First-principles data

monoclinic Sn$_2$Zn$_2$GeO$_8$ (C2/m) | DFT-r2SCAN | cell volume per atom 12.5 Å3/atom
tetragonal AgTi (I4$_1$/amd) | DFT-HSE06 (remark: doubtful) | bulk modulus K 105 GPa
tetragonal HfSrO$_3$, -0.75% axial strain in the [110] direction | PET-MAD-S 1.6 (machine-learned potential) | energy difference ΔE with respect to the unstrained lattice 0.680 meV atom⁻¹ | tension-positive uniaxial stress -2.118 GPa
orthorhombic NiYb$_2$BaO$_5$ (Immm) | DFT-PBEsol (remark: 4f moments left out) | net magnetic moment μ 0.12 Bohr magnetons per atom
tetragonal BiCdBaF (P4/nmm) | DFT-PBEsol | cell volume per atom 26.0 Å3/atom
TiRh3 (Pm-3m), +2.4% biaxial strain in the (110) plane | DFT-PBEsol | mean Fermi speed 3.830 10⁵ m/s | energy difference ΔE with respect to the unstrained lattice 24.89 meV atom⁻¹ | average in-plane stress (tensile positive) 11.63 GPa
cubic Zn$_3$MgPo$_4$ (P$\bar{4}$3m) | DFT-PBEsol | formation enthalpy -0.24 eV/atom
HfZrTiSe6 (P312), +1.5% biaxial strain in the (0001) plane, other dimensions held | HSE06+D3 | theoretical band-gap energy 0.91 eV
C6H6O4 (P21), at 1 GPa | rVV10 | cell volume per atom 8.7 Å3/atom; vs experiment: C6H6O4 (P21) at ambient pressure: volume = 9.73 Å³/atom (173 K, diffraction)
hexagonal SnTa$_4$C$_2$As (P$\bar{6}$m2) | r²SCAN+SOC | cell volume per atom 14.9 Å3/atom
WSi3C4 (R3m) | GFN1-xTB (tight binding) | cell volume per atom 11.9 Å3/atom
Zr3AlO (Cmcm), +1% biaxial strain in the (001) plane | DFT-PBEsol | near-Fermi-level density of states (DOS, window half-width ≈ 0.2 eV) 0.565 states/eV per atom | energy difference ΔE with respect to the unstrained lattice 2.556 meV atom⁻¹ | average in-plane stress (tensile positive) 2.462 GPa
tetragonal FeCo$_2$Nb (P4/mmm) | DFT-PBEsol (remark: not the ground state) | cell volume per atom 12.3 Å3/atom
orthorhombic AlGa$_2$N$_2$P (Imm2), (010) plane strained biaxially by +1% | DFT-r2SCAN | cell parameter a 3.429 Å | cell length b 10.08 Å | c 4.841 Å | ρ 4.472 g/cm³ | mean distance to the closest neighbouring atom 1.994 Å | shortest Ga–neighbor distance in the first coordination shell 1.977 Å
hexagonal SrBaSi$_4$ (P6/mmm) | OFR2 | near-Fermi-level density of states (DOS, window half-width ≈ 0.4 eV) 0.515 states/eV per atom
tetragonal Co$_4$MoHf$_5$ (P4/mmm), shear strain of +4.5% between the [100] and [001] directions | DFT-r2SCAN | theoretical band-gap energy 0.00 eV